{"compound": "Zr₂SiGeO₈", "space_group": "Pmmm", "system": "-1% (010) biaxial strain", "method": "GGA-PBEsol", "mean atomic volume [Å^3/atom]": 10.7}
{"compound": "Ta₃NbC₄", "space_group": "P-6m2", "method": "MACE-MPA-0 (machine-learned potential)", "minimum optical phonon frequency ω_min at the Γ point (imaginary modes negative) [cm^-1]": 93.43}
{"compound": "TaW", "space_group": "Cmmm", "method": "MACE-MPA-0 (machine-learned potential)", "remark": "without LO-TO splitting", "ω_max(Γ) [cm^-1]": 180}
{"compound": "Sn3GeO8", "space_group": "I-42m", "system": "at 5 GPa", "method": "r²SCAN", "mean atomic volume [Å^3/atom]": 10.6}
{"compound": "GeSi₂N₄", "space_group": "Pm", "method": "PBE+D3(BJ)", "harmonic average of the effective mass of holes over crystal directions [mₑ]": 1.162}
{"compound": "GeWO₅", "space_group": "Amm2", "method": "MACE-MPA-0 (machine-learned potential)", "mean atomic volume [Å^3/atom]": 13.1}
{"compound": "MoTiTe₄", "space_group": "P4/mmm", "system": "+1.5% (001) biaxial strain", "method": "GGA-PBEsol", "mean atomic volume [Å^3/atom]": 25.2}
{"compound": "MoFe₂Al", "space_group": "Fm-3m", "system": "in the CrFe₂Al lattice", "method": "SevenNet-l3i5 (machine-learned potential)", "bulk modulus [GPa]": 291}
{"compound": "Fe₄CoPt₃", "space_group": "I4/mmm", "system": "+2.4% (001) biaxial strain", "method": "GGA-PBE", "density of states within about 0.2 eV of the Fermi energy [states/eV per atom]": 0.921, "spin polarisation of the electronic states near the Fermi level [%]": -62.68, "maximum local spin moment [Bohr magnetons]": 2.905, "avg. in-plane stress (+ = tension) [GPa]": 4.296}
{"compound": "vacancy-ordered double perovskite cesium hexachlorostannate(IV)", "space_group": "Fm-3m", "system": "+1.2% (001) biaxial strain", "method": "r²SCAN", "calculated band gap E_g [eV]": 3.19, "expt.": "unstrained Cs2SnCl6 (Fm-3m): optical gap = 4.53 eV (powder, diffuse reflectance)"}
{"compound": "orthorhombic LISe", "system": "-1% (010) biaxial strain", "method": "GGA-PBEsol", "harmonic average of the effective mass of holes over crystal directions [mₑ]": 0.473, "strain energy [meV atom⁻¹]": 0.922, "avg. in-plane stress (+ = tension) [GPa]": -0.518}
{"compound": "TeMoO6", "space_group": "P4mm", "method": "GGA-PBE", "mean atomic volume [Å^3/atom]": 14.0}
{"compound": "Al₃NP₂", "space_group": "I-4m2", "method": "PW91", "calculated band gap E_g [eV]": 0.83}
{"compound": "SnGeN₂", "space_group": "I-42d", "method": "PET-OMat-S (machine-learned potential)", "E_f [eV per atom]": 0.28}
{"compound": "h-BN", "space_group": "P63/mmc", "system": "+1.12% shear strain between [1-100] and [11-20]", "method": "GFN1-xTB (tight binding)", "minimum optical phonon frequency ω_min at the Γ point (imaginary modes negative) [cm^-1]": 18.40}
{"compound": "Zr₃VCN₃", "space_group": "Amm2", "method": "WC", "density of states within about 0.2 eV of the Fermi energy [states/eV per atom]": 0.400, "spin polarisation of the electronic states near the Fermi level [%]": 8.61, "maximum local spin moment [Bohr magnetons]": 0.581}
{"compound": "YMn₂O₄", "space_group": "C2/c", "system": "+2% (001) biaxial strain", "method": "SevenNet-0 (machine-learned potential)", "remark": "not the ground state", "strain energy [meV atom⁻¹]": 5.629, "avg. in-plane stress (+ = tension) [GPa]": 3.292}
{"compound": "Rh₂InGe₃", "space_group": "Fmm2", "method": "AM05", "calculated band gap E_g [eV]": 0.00}
{"compound": "cadmium(II) carbonate (CdCO₃)", "space_group": "R-3c", "system": "in the MgCO₃ lattice", "method": "PBE0@PBE", "calculated minimum direct energy gap [eV]": 7.093}
{"compound": "MgZnSn₂O₆", "space_group": "R3", "system": "-1.2% (0001) biaxial strain", "method": "MACE-MPA-0 (machine-learned potential)", "mean atomic volume [Å^3/atom]": 11.6}
{"compound": "W4Mo2Ir3Ag3", "space_group": "Pm", "system": "-2% biaxial strain in the (001) plane", "method": "r²SCAN", "density of states within about 0.4 eV of the Fermi energy [states/eV per atom]": 0.589, "strain energy [meV atom⁻¹]": 20.41, "avg. in-plane stress (+ = tension) [GPa]": -10.46}
{"compound": "SnGe₃O₈", "space_group": "C2/m", "method": "GGA-PBE", "mean atomic volume [Å^3/atom]": 10.4}
{"compound": "Sn₂GeSi", "space_group": "R3m", "method": "r²SCAN+D3(BJ)", "calculated band gap E_g [eV]": 0.00}
{"compound": "Si4Ge3Sn", "space_group": "Pmm2", "method": "GGA-PBEsol", "remark": "doubtful: it includes the strain energy of another functional's geometry", "E_f [eV per atom]": 0.06}
{"compound": "PbBPF₁₀", "space_group": "P-62m", "method": "PET-MAD-S 1.6 (machine-learned potential)", "remark": "without LO-TO splitting", "ω_max(Γ) [cm^-1]": 1085}
{"compound": "TaCrMoC3", "space_group": "P3m1", "method": "GGA-PBE", "mean atomic volume [Å^3/atom]": 10.1}
{"compound": "CdHgZn₂Se₄", "space_group": "P3m1", "system": "+1% (11-20) biaxial strain", "method": "GGA-PBE", "lattice constant a [Å]": 4.240, "unit-cell parameter c [Å]": 14.08, "theoretical density [g cm⁻³]": 5.809, "mean distance to the closest neighbouring atom [Å]": 2.552, "shortest Hg–neighbor distance in the first coordination shell [Å]": 2.678, "longest Hg–neighbour distance in the first coordination sphere [Å]": 2.693}
{"compound": "tetrataenite (NiFe)", "method": "GGA-PBE", "density of states within about 0.2 eV of the Fermi energy [states/eV per atom]": 0.637, "average Fermi velocity [10⁵ m/s]": 4.637, "spin polarisation of the electronic states near the Fermi level [%]": -46.49, "maximum local spin moment [Bohr magnetons]": 2.658, "expt.": "NiFe (alloy, Fm-3m): ordered moment = 2.6 μB (for Fe, neutron diffuse scattering)"}
{"compound": "Sr₂HfTiO₆", "space_group": "P4/mmm", "system": "-1.5% (001) biaxial strain", "method": "MACE-MPA-0 (machine-learned potential)", "strain energy [meV atom⁻¹]": 7.136, "avg. in-plane stress (+ = tension) [GPa]": -5.972}
{"compound": "Pb₂ZnS₂Se", "space_group": "I-4m2", "method": "GGA-PBEsol", "remark": "doubtful: the gap is so narrow that the bands may be crossed or inverted", "calculated minimum direct energy gap [eV]": 0.647}
{"compound": "RbAg₂I₃", "space_group": "Cmcm", "method": "SevenNet-0 (machine-learned potential)", "Voigt–Reuss–Hill shear modulus [GPa]": 3.24, "polycrystalline Young's modulus (Hill) [GPa]": 8.61, "Poisson's ratio (Voigt–Reuss–Hill average)": 0.329, "polycrystalline longitudinal sound velocity [km/s]": 1.672, "aggregate shear-wave velocity V_S [km/s]": 0.844, "Debye temperature from elastic constants [K]": 81.40}
{"compound": "hcp yttrium", "space_group": "P6₃/mmc", "method": "GGA-PBE", "theoretical density [g cm⁻³]": 4.513, "mean distance to the closest neighbouring atom [Å]": 3.530, "lattice constant a [Å]": 3.653, "unit-cell parameter c [Å]": 5.662, "average Y-site bond length (12 nearest neighbors) [Å]": 3.591, "expt.": "density = 4.472 g/cm³ (hcp), a = 3.646, c = 5.731 Å (hcp)"}